CsScO2 [P4/nmm] by PET-OMAD-S (machine-learned potential) → V/N 18.9 Å³/atom
LaYInGe [Amm2] by MACE-MPA-0 (machine-learned potential) → V/N 27.9 Å³/atom
Cd2OS [P3m1], at 2 GPa by r2SCANh → V/N 19.9 Å³/atom
SnGe5Si2 [Cmm2], +3% biaxial strain in the (001) plane by GFN1-xTB (tight binding) → V/N 25.2 Å³/atom
ZnHg3SeTe3 [R3m] by DFT-r2SCAN → V/N 32.2 Å³/atom
Lu3SeS2 [P-3m1] by DFT-HSE06 → V/N 20.4 Å³/atom
Al4As3Sb [Pmm2] by MS1 → V/N 24.8 Å³/atom
α-Ti [P63/mmc] by SCAN → V/N 17.2 Å³/atom; vs lab value: volume 17.64 Å³/atom (diffraction)
AgCdInS3 [Cm] by HISS+SOC → V/N 24.7 Å³/atom
In4TeSe2S [Cm] by HSE06+D3(BJ) → V/N 28.9 Å³/atom
In4AlN5 [I-4m2] by DFT-HSE06 → V/N 14.3 Å³/atom
AgCu7 [P4/mmm] by SevenNet-0 (machine-learned potential) → V/N 12.6 Å³/atom
Ti6AgSn [P-6m2] by r2SCAN+SOC → V/N 17.4 Å³/atom
MnZnGe [I4/mmm] by MACE-MPA-0 (machine-learned potential) → V/N 14.8 Å³/atom
Ti3NiPd2Ge3 [Amm2] by DFT-PBEsol → V/N 14.6 Å³/atom
V2NAs [P63/mmc] by HISS+SOC (remark: doubtful: it relaxed to a cell whose proportions differ from the given one's by over 8%) → V/N 11.4 Å³/atom
SrRuGe3 [I4mm] by LAK → V/N 21.0 Å³/atom
CaGaH5 [P21], +1% (001) biaxial strain by BLYP+D3(BJ) → V/N 10.2 Å³/atom
Ir3Zn [P4/mmm] by rev-vdW-DF2 → V/N 14.2 Å³/atom
MgPbHg2S4 [Cm] by DFT-r2SCAN → V/N 26.9 Å³/atom
CaCdH2O2F2 [Pm] by DFT-r2SCAN → V/N 11.8 Å³/atom
ScAl7N8 [P3m1] by DFT-PBEsol → V/N 10.9 Å³/atom
YScB4 [Immm] by SevenNet-0 (machine-learned potential) → V/N 11.1 Å³/atom
Ca2Pt5AuAl4 [Cmmm], under uniaxial strain of +1.5% in the [001] direction by DFT-PBEsol → V/N 17.8 Å³/atom
PbHfO3 [R3c] by SG4 → V/N 13.9 Å³/atom; vs lab value: PbHfO3 (Pbam): volume 14.10 Å³/atom (100 K, diffraction)
Cd2Zn3SSe4 [Cm] by MACE-MPA-0 (machine-learned potential) → V/N 25.4 Å³/atom
Sr2STe [R3m] by DFT (LDA) → V/N 30.2 Å³/atom
Cu2CaCl4 [P-42m] by GFN1-xTB (tight binding) → V/N 24.3 Å³/atom
CdAlBiTe [R3m] by DFT (LDA) → V/N 32.0 Å³/atom
In2TeS [Pmn21], under uniaxial strain of -1% in the [001] direction by PET-OMat-S (machine-learned potential) → V/N 31.4 Å³/atom
Ni2AuZn3 [P4/mmm] by optB88-vdW → V/N 13.5 Å³/atom
Ta4Pt [C2/m] by DFT-HSE06 → V/N 17.3 Å³/atom